DFT results

Crystal; Symmetry; Case; observed; Functional; Remark; Result
Al3RhCu2; No. 123; -; -; DFT-r2SCAN; -; "unit-cell parameter a 2.997 Å; c-axis length 8.711 Å; theoretical density 6.601 g/cm3; mean nearest-neighbour distance 2.564 Å"
Al8Cu2W; No. 12; at the lattice parameters of WMo2Al8; -; DFT-PBEsol; -; D(E) averaged from about 0.4 eV below to about 0.4 eV above EF 0.417 states/eV per atom
Sb4N6Se; Pnnm; -; -; DD-r2SCANH; -; computed lowest direct bandgap 1.430 eV
spinel dilithium molybdate; -; -; Li2MoO4 (R-3): volume 13.49 Å³/atom (150 K, diffraction); DFT-HSE06; -; average volume per atom 11 Å³/atom
Rb2GeClBr5; No. 107; biaxially strained by +1.6% in the (001) plane; -; MGGAC; doubtful; directional harmonic mean hole mass ⟨1/mh*⟩⁻¹ 1.486 m₀
InScO3; No. 31; at the lattice parameters of YScO3; -; DFT-HSE06; -; computed lowest direct bandgap 3.574 eV
Ta2Cu2C; R-3m; -; -; DFT-PBEsol; -; lowest ω_opt(Γ) (< 0 if imaginary) 91.65 cm⁻¹
AlHfTaO6; P42nm; -; -; DFT-HSE06; -; computed band gap 4.4 eV
Al6Cu3Pt; No. 156; biaxially strained by -1.2% in the (0001) plane; -; AM05; -; computed band gap 0.0 eV
Pd2Ta3; No. 139; -; -; PET-OMAD-S (machine-learned potential); without LO-TO splitting; ω_max(Γ) 183 cm⁻¹
FeCo9Zn2; P4/mmm; -; -; DFT-PBEsol; -; "theoretical density 9.102 g/cm3; mean nearest-neighbour distance 2.477 Å; unit-cell parameter a 3.532 Å; c-axis length 10.48 Å; average of the 12 shortest interatomic distances from the Co site 2.489 Å"
Al6Ag2NiCo; No. 38; -; -; DFT-r2SCAN; -; "theoretical density 5.785 g/cm3; mean nearest-neighbour distance 2.554 Å; unit-cell parameter a 4.488 Å; lattice parameter b 4.480 Å; c-axis length 14.14 Å; average of the 14 shortest interatomic distances from the Co site 2.811 Å"
MgSnO2; I4mm; -; -; HSE06+D3(BJ); -; average volume per atom 16 Å³/atom
zirconium(IV) selenide; No. 166; at the lattice parameters of SnSe2; -; r2SCAN+D3(BJ); -; bulk modulus B 30 GPa
SnSi3Bi4S4; P1; -; -; rev-vdW-DF2; -; heat of formation -0.2 eV/atom
BiPd; No. 51; -; -; vdW-DF2; -; D(E) averaged from about 0.2 eV below to about 0.2 eV above EF 0.549 states/eV per atom
AlNiFe2C; No. 123; -; -; DFT (LDA); -; bulk modulus B 258 GPa
Mo3WS7Se; No. 156; -; -; rVV10; -; bulk modulus B 57 GPa
Bi6Sn3Ce2La; No. 12; +3% uniaxial strain parallel to [010]; -; r2SCAN+D3(BJ); -; D(E) averaged from about 0.4 eV below to about 0.4 eV above EF 1.389 states/eV per atom
trigonal Se; P3121; -; smallest direct gap 1.95 eV (at an unstated temperature); TASK; -; computed lowest direct bandgap 2.161 eV
RhCs2Cl4IBr; No. 107; -; -; DFT-r2SCAN; -; "theoretical density 4.147 g/cm3; mean nearest-neighbour distance 2.686 Å; unit-cell parameter a 7.827 Å; c-axis length 9.378 Å; average of the 6 shortest interatomic distances from the Rh site 2.423 Å"
C12H11Cl3CoN6; P-1; at 0.5 GPa; -; rVV10; -; lowest ω_opt(Γ) (< 0 if imaginary) 17.00 cm⁻¹
Ba2Ag2Pd2Sb3; I-4m2; -; -; DFT-r2SCAN; -; heat of formation -0.7 eV/atom
WRhNi2; P4/mmm; -; -; DFT-PBEsol; -; heat of formation 0.0 eV/atom
La2Ba2O5; No. 123; -; -; SevenNet-0 (machine-learned potential); -; "elastic constant C11 96.16 GPa; elastic constant C12 115.5 GPa; elastic constant C13 49.69 GPa; elastic constant C33 74.31 GPa; elastic constant C44 20.72 GPa"
MnNa2RbO4; No. 82; -; -; DD-r2SCANH; -; net magnetization 0.2 μ_B/atom
Sn3S2Se2Te2; No. 156; 0% unlike-species pairs, P3m1 ordering; -; r2SCAN-L; doubtful: it includes the strain energy of another functional's geometry; energy difference ΔE with respect to the P3m1 arrangement having 33% dissimilar-atom pairs -4.466 meV per atom
VTi3O8; No. 21; biaxially strained by -2.25% in the (100) plane, cell otherwise fixed; -; DFT-r2SCAN; -; "mean nearest-neighbour distance 1.898 Å; distance from oxygen to the furthest atom in its first coordination sphere 1.969 Å"
C2Cl4N3P; No. 63; -2% uniaxial strain parallel to [001]; -; HSE06+D3; -; "computed lowest direct bandgap 4.972 eV; directional harmonic mean hole mass ⟨1/mh*⟩⁻¹ 1.920 m₀; total energy per atom referenced to zero strain 0.717 meV per atom; uniaxial normal stress (compression negative) -0.448 GPa"
InCuAg2S4; No. 39; -; -; DFT-r2SCAN; -; average volume per atom 22 Å³/atom
CdMoF6; R-3; +0.8% biaxial strain in the (0001) plane; -; DFT-PBEsol; -; net magnetization 0.2 μ_B/atom
WZr4; No. 87; -; -; DFT-r2SCAN; -; D(E) averaged from about 0.2 eV below to about 0.2 eV above EF 1.166 states/eV per atom